PET-OMat-S+D3(BJ) (machine-learned potential) predicts that beta-Sn$_{3}$N$_{4}$ has a shear modulus (Hill average) of 22.07 GPa, a Young's modulus (Hill average) of 62.16 GPa, an elastic constant C11 of 148.2 GPa, an elastic constant C12 of 103.5 GPa, an elastic constant C13 of 68.50 GPa and an elastic constant C33 of 243.8 GPa. Measurements on Sn3N4 (γ, spinel, Fd-3m) find a shear modulus of 64 GPa (nanoindentation). r2SCAN predicts that orthorhombic ZnSiN$_{2}$ (+0.8% biaxial strain in the (010) plane) has a calculated smallest direct gap of 4.114 eV. LAK predicts that Ba$_{2}$SbVO$_{6}$ [P4/mmm] (no spin) (remark: doubtful: the average over energy may be far from the value at the Fermi level itself, and can even change the other way) has a density of states within about 0.4 eV of the Fermi level of 0.393 states/eV per atom. PBE+U gives NaCoSiO4 [Pnma] a lattice constant a of 10.04 Å, a lattice constant b of 6.299 Å and a lattice constant c of 4.989 Å. MACE-MPA-0 (machine-learned potential) gives AlScIn$_{2}$O$_{6}$ [P$\bar{6}$m2] (remark: without LO-TO splitting) a highest zone-center phonon frequency of 709 cm⁻¹. r2SCAN gives In$_{2}$O [Pn$\bar{3}$m] (at 2 GPa) (remark: without LO-TO splitting) a highest zone-center phonon frequency of 358 cm⁻¹. PW91 gives HFeSe2 [Pnnm] (+2.4% biaxial strain in the (001) plane, other dimensions held) a largest spin moment on one atom of 1.085 μB. PBEsol gives Ni$_{3}$Mn$_{2}$CrP$_{3}$ [Amm2] (-3% biaxial strain in the (010) plane) a lattice constant a of 3.335 Å, a lattice constant b of 10.27 Å, a lattice constant c of 5.655 Å, a density of 7.387 g/cm³, a mean distance to the nearest neighbour of 2.220 Å and a shortest distance from Mn to its first shell of neighbours of 2.338 Å. SevenNet-l3i5+D3(BJ) (machine-learned potential) gives B1 SrSe a longitudinal speed of sound in a polycrystal of 4.082 km/s, a transverse speed of sound in a polycrystal of 2.218 km/s and an elastic Debye temperature of 237.0 K. WC gives a two-dimensional crystal of CdSiSeTe$_{2}$ (+0.5% uniaxial strain in its plane, at right angles to a shortest lattice vector) a calculated band gap of 0.00 eV. PBEsol predicts that β-quartz GeO$_{2}$ [P6$_{2}$22] (remark: without LO-TO splitting) has a highest zone-center phonon frequency of 1005 cm⁻¹. In experiments on GeO2 (rutile-type, P42/mnm), the highest zone-centre phonon is 873 cm⁻¹ (300 K, micro-Raman spectroscopy). PBEsol predicts that Sc3In2N5 [R-3m] (-1.6% biaxial strain in the (0001) plane) has a lattice constant a of 3.170 Å, a lattice constant c of 39.51 Å, a density of 6.295 g/cm³, a mean distance to the nearest neighbour of 2.244 Å, a shortest distance from In to its first shell of neighbours of 2.289 Å and a longest distance from In to its first shell of neighbours of 2.291 Å.